{"compound": "cristobalite-like GeSe2", "space_group": "I-42d", "system": "Mg substituting for Ge, 25% Mg", "method": "DFT-PBEsol", "theoretical largest spacing between adjacent energy levels near the Fermi level [eV]": 0.816, "theoretical ε(lowest unoccupied) − ε(highest occupied) [eV]": 0.816, "experiment": "undoped GeSe2 (amorphous): optical gap = 2.18 eV (298 K, Tauc gap)"}
{"compound": "Li7TaO6", "space_group": "R3", "system": "iron dopant on a lithium site (FeLi) (site 1 of 3), 1 in 28", "method": "SOGGA11-X", "remark": "doubtful", "theoretical largest spacing between adjacent energy levels near the Fermi level [eV]": 3.236}
{"compound": "Pb3CdSnS5", "space_group": "Cm", "method": "DFT-HSE06", "theoretical largest spacing between adjacent energy levels near the Fermi level [eV]": 0.825, "theoretical ε(lowest unoccupied) − ε(highest occupied) [eV]": 0.825}
{"compound": "SrAgVO4", "space_group": "P21/m", "system": "molybdenum dopant on a vanadium site (Mo_V), 1 in 4", "method": "BEEF-vdW", "theoretical largest spacing between adjacent energy levels near the Fermi level [eV]": 2.055, "theoretical ε(lowest unoccupied) − ε(highest occupied) [eV]": 0.031}
{"compound": "Sr3Ga2P4", "space_group": "C2/c", "system": "indium dopant on a gallium site (InGa), 1 in 8", "method": "optB88-vdW", "theoretical largest spacing between adjacent energy levels near the Fermi level [eV]": 1.054, "theoretical ε(lowest unoccupied) − ε(highest occupied) [eV]": 1.054}
{"compound": "Sb4SSe3Te2", "space_group": "Cm", "system": "neutral sulfur antisite on the antimony site (SSb) (site 2 of 4), 30-atom cell", "method": "r²SCAN+D4", "theoretical largest spacing between adjacent energy levels near the Fermi level [eV]": 0.217, "theoretical ε(lowest unoccupied) − ε(highest occupied) [eV]": 0.000}
{"compound": "PtSSe", "system": "2D sheet", "method": "HSE12s+SOC", "theoretical largest spacing between adjacent energy levels near the Fermi level [eV]": 2.043, "theoretical ε(lowest unoccupied) − ε(highest occupied) [eV]": 2.043}
{"compound": "Cs2CuMnCl6", "space_group": "I4/mmm", "system": "neutral hydrogen interstitial (H_i), 30-atom cell", "method": "r²SCAN+rVV10", "theoretical largest spacing between adjacent energy levels near the Fermi level [eV]": 1.880, "theoretical ε(lowest unoccupied) − ε(highest occupied) [eV]": 0.000}
{"compound": "CsRbPdS2", "space_group": "Imm2", "method": "DD-r²SCANH", "theoretical largest spacing between adjacent energy levels near the Fermi level [eV]": 2.680, "theoretical ε(lowest unoccupied) − ε(highest occupied) [eV]": 2.680}
{"compound": "scandium(III) selenide", "space_group": "R-3", "method": "DFT-PBEsol", "theoretical largest spacing between adjacent energy levels near the Fermi level [eV]": 0.798, "theoretical ε(lowest unoccupied) − ε(highest occupied) [eV]": 0.798, "experiment": "Sc2Se3 (Fddd): band gap = 2.13 eV"}
{"compound": "HfFe2Ge", "space_group": "Fm-3m", "method": "DFT-HSE06", "theoretical largest spacing between adjacent energy levels near the Fermi level [eV]": 1.721, "theoretical ε(lowest unoccupied) − ε(highest occupied) [eV]": 1.721}
{"compound": "lithium triniobate", "space_group": "P21/m", "system": "zinc dopant on a lithium site (ZnLi), 1 in 4", "method": "MS-PBEl", "theoretical largest spacing between adjacent energy levels near the Fermi level [eV]": 2.846, "theoretical ε(lowest unoccupied) − ε(highest occupied) [eV]": 0.000, "experiment": "undoped LiNb3O8 (P21/c): band gap = 3.71 eV (powder, diffuse reflectance)"}